First-principles data

Calculations on orthorhombic NbRu3O8 [Cmmm] with DFT (PBE) yield a lattice constant a of 6.675 Å, a lattice constant b of 6.779 Å, a lattice constant c of 5.803 Å, a density of 6.629 g/cm³, a mean distance to the nearest neighbour of 1.965 Å and a shortest distance from Ru to its first shell of neighbours of 1.889 Å.

Calculations on trigonal Tl4Ga4SSe7 [P3m1] with r2SCAN+D3(BJ) yield a formation energy of -0.43 eV/atom.

Calculations on tetragonal C3Si [P-4m2] with DFT (PBEsol) yield a shear modulus (Hill average) of 263.9 GPa, a Young's modulus (Hill average) of 607.1 GPa, an elastic constant C11 of 655.4 GPa, an elastic constant C12 of 25.28 GPa and an elastic constant C13 of 143.5 GPa.

Calculations on orthorhombic SnSi2Ge3 [Imm2] (+1.2% (001) biaxial strain) with DFT (PBEsol) yield an energy relative to the unstrained cell of 2.420 meV/atom and a mean in-plane stress, positive in tension of 1.438 GPa.

With LAK, we obtain for tetragonal YGaN2 [P4/mmm] a volume of 12.9 Å³/atom.

With rigid-ion Morse (force field), we obtain for rutile-type ZrO2 [P42/mnm] (-1.2% biaxial strain in the (100) plane) a volume of 12.7 Å³/atom. Measurements on unstrained ZrO2 (P21/c) find a volume of 11.72 Å³/atom (diffraction).

Calculations on rocksalt hafnium monocarbide with AM05 yield a volume of 12.2 Å³/atom.

With DFT (PBEsol), we obtain for HfTiRuN3 [P3m1] a formation energy of -1.15 eV/atom.

With PW91, we obtain for monoclinic Hf2WTiO8 [Pm] (-2.4% (001) biaxial strain) a calculated band gap of 0.00 eV.

Calculations on trigonal YNaOS [P3m1] (in the YAgOS lattice) with SevenNet-l3i5 (machine-learned potential) yield a lowest optical phonon at the zone centre (negative if imaginary) of -212.9 cm⁻¹.

Calculations on orthorhombic Ag5PS4Cl2 [Amm2] (uniaxial strain ε = +2% along [001]) with DFT (PBEsol) yield an energy relative to the unstrained cell of 0.628 meV/atom and a uniaxial stress, positive in tension of 0.487 GPa.

With AM05, we obtain for NiCoAl5 [R3m] a density of states within about 0.2 eV of the Fermi level of 0.462 states/eV per atom, a spin polarisation near the Fermi level of -9.14 % and a largest spin moment on one atom of 0.569 μB.

With rev-vdW-DF2, we obtain for rhombohedral AlSbSeTe2 [R3m] a calculated band gap of 0.00 eV.

With SCAN, we obtain for rhombohedral RuNiSi4 [R-3m] a volume of 13.8 Å³/atom.

With GFN1-xTB (tight binding), we obtain for tetragonal ordered GaP0.75As0.25 [P-4m2] (in the In4P3As lattice) a lowest optical phonon at the zone centre (negative if imaginary) of 62.78 cm⁻¹.

Calculations on tetragonal MoMnB2 [I41md] with MACE-MPA-0 (machine-learned potential) yield a volume of 9.4 Å³/atom.